orthorhombic InGaAlP3 in Pmm2
functional: r²SCAN
atomic volume: 22.1 Å^3/atom

rhombohedral Ca2Rh3Li in R-3m
functional: GGA-PBEsol
density of electronic states g(E) within roughly 0.2 eV on either side of the Fermi level: 0.875 states/eV per atom
spin polarization ratio near the Fermi energy: -30.55 %
Voigt–Reuss–Hill shear modulus: 31.94 GPa
aggregate Young's modulus Y (VRH): 86.22 GPa
elastic tensor component C11: 173.6 GPa
elastic tensor component C12: 117.2 GPa

monoclinic GaPS2Se2 in C2
functional: PET-OMAD-S+D3(BJ) (machine-learned potential)
remark: doubtful: it relaxed to a cell whose proportions differ from the given one's by over 8%
minimum optical phonon frequency ω_min at the Γ point (imaginary modes negative): 60.70 cm-1
average κL at 300 K: 2.335 W/m-K
mean κ_lat of the monoisotopic crystal at T = 300 K: 2.376 W/m-K

monoclinic Ba3Pd3Zn3GaSi2 in Cm
functional: MACE-MPA-0 (machine-learned potential)
remark: without LO-TO splitting
highest-frequency Γ mode without LO–TO splitting: 274 cm-1

orthorhombic Nb3CN2 in Ima2
functional: SevenNet-0 (machine-learned potential)
minimum optical phonon frequency ω_min at the Γ point (imaginary modes negative): 69.31 cm-1

monoclinic BaCdSn2Se4 in C2/m
functional: PET-OMat-S (machine-learned potential)
remark: without LO-TO splitting
highest-frequency Γ mode without LO–TO splitting: 173 cm-1

rhombohedral Hf2GaGe3 in R-3m
functional: MS2
density of electronic states g(E) within roughly 0.2 eV on either side of the Fermi level: 0.621 states/eV per atom

tetragonal Nb5Ru in P4/mmm
functional: r²SCAN
cell parameter a: 3.239 Å
c lattice constant: 9.834 Å
mass density: 9.101 g/cm^3
average nearest-neighbour interatomic distance: 2.804 Å
shortest Nb–X distance (X in the first shell): 2.776 Å
largest Nb–ligand distance in the first coordination shell: 3.348 Å

tetragonal RuAl2 in I4/mmm
functional: PET-OMAD-S (machine-learned potential)
elastic tensor component C44: 146.8 GPa
isotropic Poisson ratio (VRH): 0.231
aggregate compressional wave velocity VP: 7.039 km s⁻¹
transverse elastic wave velocity in the polycrystal: 4.163 km s⁻¹
elastic Debye temperature θD: 574.3 K
lab value: RuAl2 (orthorhombic TiSi2 type, Fddd): Debye temperature 520 K (ceramic, from elastic constants, ultrasonic pulse echo)

CsLiMgO2 in C2/m
functional: GGA-PBEsol
remark: doubtful
mh* (harmonic average over directions): 2.880 m₀

trigonal Ca3Mg2Cu2As4 in P-3m1
functional: PET-OMat-S (machine-learned potential)
minimum optical phonon frequency ω_min at the Γ point (imaginary modes negative): 58.99 cm-1
average κL at 300 K: 3.500 W/m-K
phonon thermal conductivity perpendicular to the c-axis at 300 K: 4.139 W/m-K
phonon thermal conductivity along the c-axis at 300 K: 2.222 W/m-K
mean κ_lat of the monoisotopic crystal at T = 300 K: 3.528 W/m-K

tetragonal ordered Mg0.75Cd0.25O in P4/nmm
functional: GGA-PBEsol
atomic volume: 10.5 Å^3/atom